When Y4P3Se in I4/mmm is calculated with rev-vdW-DF2, the density of states within about 0.4 eV of the Fermi energy is 0.224 states/eV per atom.
When AlZnNO in Pca2_1 is calculated with hybrid DFT (HSE06), the theoretical band gap Eg is 3.67 eV.
When a Ga_Pt[0] center (4-fold site) in Ga4Pt3IrSr2 in P-4m2 (30-atom cell, chemical potentials of the pure elements) is calculated with hybrid DFT (HSE06) (remark: doubtful: it includes the strain energy of another functional's geometry), the formation energy E_f is 1.96 eV.
We ran MACE-MPA-0 (machine-learned potential) on Al2Cu5 in R-3m and found that its wavenumber of the lowest-lying optical phonon at the Brillouin zone centre (negative if imaginary) is 54.41 cm-1.
We ran DFT (r2SCAN) on the (001) surface of FeAs4 in C2/m (18.6 Å film) and found that its density of states within about 0.2 eV of the Fermi energy is 0.272 states/eV per atom.
We ran rVV10 on Mo3Nb2S7Se3 in Cm and found that its theoretical band gap Eg is 0.00 eV.
When PbMgKCs in P2_1/m is calculated with LAK (remark: doubtful: it includes the strain energy of another functional's geometry), the formation energy per atom is -0.21 eV/atom.
When β′-MoO3 in P2_1/c is calculated with hybrid DFT (HSE06), the theoretical largest energy gap near the Fermi level is 2.821 eV and the theoretical HOMO-LUMO gap is 2.821 eV. Experiment gives MoO3 (orthorhombic alpha-MoO3, Pnma) a band gap of 3.2 eV.
When Al2GaV5 (100) in I4/mmm (film thickness 5.5 Å) is calculated with hybrid DFT (HSE06) (remark: doubtful: it includes the strain energy of another functional's geometry), the γ_surf is 2.19 J/m^2.
We ran HSEsol on CuMgAs in P6_3mc and found that its theoretical band gap Eg is 0.37 eV.
We ran DFT-PBEsol on AlCu2 (10-10) in P-3m1 (film thickness 14.2 Å) and found that its theoretical band gap Eg is 0.00 eV.
When Cu6Ni in C2/m is calculated with MACE-MPA-0 (machine-learned potential), the wavenumber of the lowest-lying optical phonon at the Brillouin zone centre (negative if imaginary) is 104.5 cm-1.
We ran hybrid DFT (HSE06) on MgSc3Pt2 in Pmc21 and found that its density of states within about 0.4 eV of the Fermi energy is 0.650 states/eV per atom.
When InCu2Ce2 in P4/mbm is calculated with OFR2 (remark: doubtful: it includes the strain energy of another functional's geometry), the formation energy per atom is -0.23 eV/atom.
When Cr2ScTe4 in C2/m is calculated with hybrid DFT (HSE06), the maximum local spin moment is 3.590 μB.
When SnIrRuMg (110) in F-43m (film thickness 8.9 Å) is calculated with hybrid DFT (HSE06) (remark: doubtful: it includes the strain energy of another functional's geometry), the γ_surf is 1.95 J/m^2.
When InTi5 in P-62m is calculated with DFT (r2SCAN), the density of states within about 0.2 eV of the Fermi energy is 0.820 states/eV per atom.
We ran MACE-MPA-0 (machine-learned potential) on Cu3CdMgSi in P6_3mc and found that its formation energy per atom is -0.14 eV/atom.
When ordered Ga0.5Al0.5Te0.375Se0.125S0.5 in P3m1 is calculated with r²SCAN+D3(BJ), the energy relative to the composition-weighted average of GaAlTeS and GaAlSeS in their P3m1 forms is 1.558 meV atom⁻¹.
When a Mo_Ta center (3-fold site) in AlTa3C2 MAX phase (substitution level 1/24) is calculated with DFT (r2SCAN), the lattice constant a is 3.086 angstrom, the unit cell dimension c is 19.16 angstrom, the ⟨d⟩ from the doped site to its 3 NNs is 2.188 angstrom and the relative change in volume per atom is -0.284 %.
When Au5Ta in P-62m is calculated with EAM (force field), the arithmetic mean of the Voigt and Reuss shear moduli is 20.65 GPa, the isotropic Young's modulus in the Voigt–Reuss–Hill (VRH) scheme is 59.25 GPa, the C11 is 179.9 GPa, the C12 is 149.4 GPa, the C13 is 118.4 GPa and the C33 is 222.7 GPa.
We ran hybrid DFT (HSE06) on a neutral N interstitial in La2PdAgGe2 in P-6m2 (24-atom cell, from the pure elements) (remark: doubtful: it includes the strain energy of another functional's geometry) and found that its formation energy E_f is -0.45 eV.
We ran hybrid DFT (HSE06) on GaCuNiRh in F-43m and found that its theoretical band gap Eg is 0.00 eV.
When a (100) film of Al8W3 (~13 Å slab cut parallel to the {320} planes of the tetragonal parent structure) is calculated with hybrid DFT (HSE06), the WF is 4.12 eV.
We ran HISS on ordered Cd0.2Hg0.4Zn0.4Se (100) in Imm2 (film thickness 8.3 Å) and found that its E_vac − E_CBM is 4.18 eV.
We ran DFT (LDA) on HfTeH2 (11-20) in R3m (film thickness 5.3 Å) and found that its E_vac − E_CBM is 4.36 eV.
When Sn substituting for Al in Ba2CaAl2As4 in P-1 (1 in 8) is calculated with hybrid DFT (HSE06), the theoretical largest energy gap near the Fermi level is 0.376 eV and the theoretical HOMO-LUMO gap is 0.000 eV.
We ran DFT (r2SCAN) on PbZr2C MAX phase (11-20) (film thickness 6.7 Å) and found that its WF is 3.32 eV.
When the (100) surface of MgLaCu2Al in I-4m2 (4.1 Å film) is calculated with DFT (LDA) (remark: doubtful), the density of states within about 0.2 eV of the Fermi energy is 0.925 states/eV per atom.
When a Cd_Ag center in VAg3S3Se in R3m (substitution level 1/12) is calculated with GAM (remark: doubtful: it includes the strain energy of another functional's geometry), the substitution energy is -0.46 eV.
When PtRh4Ta5 (101) in P4/mmm (film thickness 11.2 Å) is calculated with DFT (r2SCAN), the WF is 4.12 eV.
When the (110) surface of BeO in F-43m (13.4 Å film) is calculated with HISS (remark: doubtful: it includes the strain energy of another functional's geometry), the γ_surf is 1.62 J/m^2.